Simulation summary

[hybrid DFT (HSE06)] rucklidgeite (PbBi2Te4) (R-3m), sheet, 1 layer: theoretical electronic band gap = 1.40 eV [expt.: PbBi2Te4 (R-3m): band gap = 0.23 eV (an indirect gap, at 17 K, by angle-resolved photoemission, on a single crystal)]